Computed values

Compound, Space group, System, lab value, Theory, Remark, Result
Sc₄Pd₂AgGa, "R3̄m, No. 166", "neutral Ag monovacancy, 32-atom cell, from the pure elements", -, DFT (r2SCAN), -, defect formation energy 0.91 eV
YWN₃, "Pmc2₁, No. 26", -, -, hybrid DFT (HSE06), -, theoretical minimum direct energy gap 3.038 eV
Ni₃Te₂Se₄, "C2/m, No. 12", "(010) surface, 3.7 Å film", -, r²SCAN+rVV10, doubtful: it includes the strain energy of another functional's geometry, specific surface energy 0.65 J/m2
LaNi₂SnP, "P4/nmm, No. 129", -, -, DFT (r2SCAN), -, lattice parameter along the a axis 4.305 Å; lattice parameter c 9.762 Å; ρ 7.452 g/cm3; average nearest-neighbor distance 2.554 Å; shortest interatomic contact 2.315 Å
tetragonal spinel ZnV₂O₄, -, -, "ordered moment = 0.65 μB (for V, 1.8 K, neutron powder diffraction)", DFT (r2SCAN), "doubtful: the run may have ended in a false, metastable or unconverged electronic or spin state", mean density of states in a window of roughly ±0.4 eV centred on E_F 0.448 states/eV per atom; maximum local spin moment 1.554 μB
Pt₄Ag, "R3̄m, No. 166", "(101̄1) surface, 9.5 Å film", -, r²SCAN+D3(BJ)-ATM, -, mean density of states in a window of roughly ±0.2 eV centred on E_F 1.264 states/eV per atom
HfSn₂S₆, "P3̄m1, No. 164", "Br replacing S (site 1 of 3), 1 in 24", -, PET-OMat-S+D3(BJ) (machine-learned potential), -, ΔE_sub -0.11 eV
In₂PSb, "P1̄, No. 2", "neutral antisite P on the In sublattice (next to 1 P and 4 Sb), 36-atom cell", -, GAM, -, mean density of states in a window of roughly ±0.4 eV centred on E_F 0.285 states/eV per atom
Hf₃SnSe₈, "P2/m, No. 10", "ultrathin sheet, 2 layers", -, HISS, -, electron affinity 5.75 eV
Cs₂AgNbSe₄, "Fddd, No. 70", "Ti replacing Nb, 1 in 4", -, r²SCAN+D3(BJ)-ATM, doubtful, total magnetic moment per cell 0.999 μB
Sc₂TiB₆, "P6/mmm, No. 191", "(101̄0) surface, 13.9 Å film", -, DFT (PBEsol), -, specific surface energy 3.29 J/m2
Lu2ZnO4, C2/m, "neutral O vacancy (site 2 of 4), 28-atom cell", -, hybrid DFT (HSE06), -, theoretical largest gap near E_F 2.759 eV; theoretical E_LUMO − E_HOMO 2.759 eV